First-principles data

According to PBEsol, antifluorite dipotassium selenide has a unit-cell parameter a of 7.608 Å. In experiments on it, a = 7.676 Å (antifluorite).
At the PBE level, D019 yttrium trialuminide shows a unit-cell parameter a of 6.317 Å and a unit cell dimension c of 4.573 Å. In experiments on YAl3 (P63/mmc), a = 6.299, c = 4.584 Å (hexagonal, low-temperature).
According to r2SCAN0, C15 yttrium dialuminide has a unit-cell parameter a of 7.846 Å. When YAl2 (Fd-3m) is measured, a = 7.863 Å (powder XRD).
At the revPBE+D3 level, orthorhombic cupric telluride shows a unit-cell parameter a of 3.087 Å, a unit-cell parameter b of 3.968 Å and a unit cell dimension c of 6.629 Å. Experiment gives it a = 3.15 Å (powder X-ray diffraction, on the paper's own axes).
According to RPBE, marcasite-type iron diselenide (Pnnm) has a unit-cell parameter a of 4.844 Å, a unit-cell parameter b of 5.825 Å and a unit cell dimension c of 3.629 Å. In experiments on it, a = 4.8 Å (oP6, on the paper's own axes).
According to vdW-DF2, calcium magnesium orthosilicate olivine has a unit-cell parameter a of 11.268 Å, a unit-cell parameter b of 6.471 Å and a unit cell dimension c of 4.911 Å. As measured, it has a = 11.105, b = 6.381, c = 4.821 Å (diffraction, on the paper's own axes).
According to vdW-DF2, gamma-Ni31Si12 has a unit-cell parameter a of 6.823 Å and a unit cell dimension c of 12.646 Å. As measured, Ni31Si12 (P321) has a = 6.667, c = 12.277 Å (γ, Ni31Si12 type).
According to PBEsol, phenacite-type trigermanium tetranitride has a unit-cell parameter a of 8.057 Å and a unit cell dimension c of 3.084 Å. Measurements on it find a = 8.038, c = 3.074 Å (β).
At the r2SCAN level, ZnSeO3 (zinc selenite) (Pbca) shows a unit-cell parameter a of 6.222 Å, a unit-cell parameter b of 11.983 Å and a unit cell dimension c of 7.246 Å. When it is measured, a = 6.225, b = 11.976, c = 7.188 Å (diffraction, on the paper's own axes).
According to rVV10, Ba2YGaTe5 (Cmc21) has a unit-cell parameter a of 4.530 Å, a unit-cell parameter b of 20.378 Å and a unit cell dimension c of 14.226 Å. Measurements on it find a = 4.441, b = 20.035, c = 14.053 Å (153 K, diffraction, on the paper's own axes).
According to LAK, Mo2BC (molybdenum boron carbide) (Cmcm) has a unit-cell parameter a of 3.121 Å, a unit-cell parameter b of 17.532 Å and a unit cell dimension c of 3.086 Å.
According to SCAN, β-tripotassium hexafluoroaluminate has a unit-cell parameter a of 13.190 Å and a unit cell dimension c of 8.524 Å.